DFT results

PBE+D3(BJ) predicts that trigonal Al4Se3S [P3m1] (+1% [11-20] uniaxial strain, lateral dimensions fixed) has a static dielectric constant of 8.4. PBEsol predicts that tetragonal NaMgAs [P4/nmm] (-0.75% equibiaxial strain in (001)) (remark: doubtful) has a static dielectric constant of 17.0. PBE+D3(BJ) gives hexagonal bismuth tellurium chloride [P63mc] (remark: doubtful) a static dielectric constant of 23.9. PBEsol predicts that rhombohedral InGaN2 [R-3m] (remark: doubtful) has a static dielectric constant of 49.6. PBE+D3(BJ) gives 1T-hafnium(IV) sulfide [P-3m1] (shear strain of +1.5% between the [1-100] and [0001] directions) a static dielectric constant of 30.2. In experiments on unstrained HfS2 (CdI2 type, P-3m1), the static permittivity is 20.5 (in the basal plane, 298 K, from oscillator fit to reflectance, infrared reflectance). PBE predicts that tetragonal hafnium(IV) oxide (-0.75% equibiaxial strain in (001)) has a static dielectric constant of 97.3. As measured, HfO2 (phase not stated) has a static permittivity of 25 (gate dielectric). PBE gives trigonal MgZnO2 [P3m1] a static dielectric constant of 7.9. r²SCAN+D3(BJ) gives anatase TiO2 [I41/amd] (+1% biaxial strain in the (001) plane) a static dielectric constant of 55.4. Experiment gives unstrained TiO2 (anatase, I41/amd) a static permittivity of 31 (298 K, at 1 MHz). PBE predicts that trigonal GaAlN2 [P3m1] (+1.5% equibiaxial strain in (11-20)) has a static dielectric constant of 10.0. PBEsol gives orthorhombic SrBiO2I [Cmcm] (-1% equibiaxial strain in (010)) a static dielectric constant of 13.0. PBEsol predicts that HfZrO4 [P-4m2] (-3% biaxial strain in the (100) plane) has a static dielectric constant of 65.6. As measured, Hf0.5Zr0.5O2 (ferroelectric orthorhombic, Pca21) has a static permittivity of 40 (film, 10 nm, C-V measurement). PBE predicts that trigonal ScLuO3 [P3m1] has a static dielectric constant of 24.5.